LDA gives ZnYScAl (F-43m) (remark: without LO-TO splitting) a maximum zone-center phonon frequency (no LO-TO splitting) of 272 cm-1.
BLYP gives InTe (Fm-3m) (remark: without LO-TO splitting) a maximum zone-center phonon frequency (no LO-TO splitting) of 53 cm-1.
PBEsol predicts that Ti4PtZn (P4/mmm) (remark: without LO-TO splitting) has a maximum zone-center phonon frequency (no LO-TO splitting) of 313 cm-1.
HSE06 gives LuGaO3 (R-3c) (remark: without LO-TO splitting) a maximum zone-center phonon frequency (no LO-TO splitting) of 735 cm-1.
r2SCAN predicts that GaAlWO6 (P-31c) (remark: without LO-TO splitting) has a maximum zone-center phonon frequency (no LO-TO splitting) of 834 cm-1.
PBEsol gives Sc2YAlO6 (R-3) (remark: without LO-TO splitting) a maximum zone-center phonon frequency (no LO-TO splitting) of 649 cm-1.
PBEsol predicts that LiTlCl2 (Cmcm) (+3% biaxial strain in the (010) plane, other dimensions held) (remark: without LO-TO splitting) has a maximum zone-center phonon frequency (no LO-TO splitting) of 340 cm-1.
r2SCAN predicts that Mo3WO12 (P1) (-3% biaxial strain in the (001) plane) (remark: without LO-TO splitting) has a maximum zone-center phonon frequency (no LO-TO splitting) of 1039 cm-1.
HSE06 predicts that AgCuGa2O4 (P-6m2) (-2.4% biaxial strain in the (0001) plane) (remark: without LO-TO splitting) has a maximum zone-center phonon frequency (no LO-TO splitting) of 757 cm-1.
PBEsol predicts that ScPdAs (F-43m) (remark: without LO-TO splitting) has a maximum zone-center phonon frequency (no LO-TO splitting) of 234 cm-1.
PBEsol gives NaAgC2 (P4/mmm) (remark: without LO-TO splitting) a maximum zone-center phonon frequency (no LO-TO splitting) of 2000 cm-1. As measured, it has a highest zone-centre phonon of 1965 cm⁻¹ (powder, Raman).
PBEsol gives WMoRhAl9 (P312) (remark: without LO-TO splitting) a maximum zone-center phonon frequency (no LO-TO splitting) of 384 cm-1.
PBEsol gives Y2Ru2Zn (Immm) (+2.4% shear strain between [010] and [100]) (remark: without LO-TO splitting) a maximum zone-center phonon frequency (no LO-TO splitting) of 223 cm-1.
PBEsol predicts that ScPt2In (P63/mmc) (remark: without LO-TO splitting) has a maximum zone-center phonon frequency (no LO-TO splitting) of 210 cm-1.
PET-OMAD-S (machine-learned potential) predicts that SrZrPd2 (P4/mmm) (remark: without LO-TO splitting) has a maximum zone-center phonon frequency (no LO-TO splitting) of 175 cm-1.
PET-OMat-S (machine-learned potential) gives SrCa2LaIr (P4/mmm) (remark: without LO-TO splitting) a maximum zone-center phonon frequency (no LO-TO splitting) of 197 cm-1.
r2SCAN gives rock-salt YN (Fm-3m) (+0.5% biaxial strain in the (001) plane) (remark: without LO-TO splitting) a maximum zone-center phonon frequency (no LO-TO splitting) of 216 cm-1.
HSE06 predicts that Na2LiTaS4 (P-42m) (+2% uniaxial strain along [100], other dimensions held) (remark: without LO-TO splitting) has a maximum zone-center phonon frequency (no LO-TO splitting) of 444 cm-1.
PBEsol gives HfNbC2 (R3m) (remark: without LO-TO splitting) a maximum zone-center phonon frequency (no LO-TO splitting) of 688 cm-1.
HSE06 gives W2ZnS4 (Fd-3m) (remark: without LO-TO splitting) a maximum zone-center phonon frequency (no LO-TO splitting) of 447 cm-1.
r2SCAN predicts that Sc2HfTe4 (Cmmm) (+2% biaxial strain in the (001) plane) (remark: without LO-TO splitting) has a maximum zone-center phonon frequency (no LO-TO splitting) of 210 cm-1.
PET-OMat-S (machine-learned potential) gives kesterite Cu2ZnGeTe4 (remark: without LO-TO splitting) a maximum zone-center phonon frequency (no LO-TO splitting) of 203 cm-1.
PBEsol predicts that Hf4CB3 (P4/mmm) (remark: without LO-TO splitting) has a maximum zone-center phonon frequency (no LO-TO splitting) of 591 cm-1.
PBEsol gives SrInAgSe3 (Cmcm) (on the lattice of SrYAgSe3) (remark: without LO-TO splitting) a maximum zone-center phonon frequency (no LO-TO splitting) of 178 cm-1.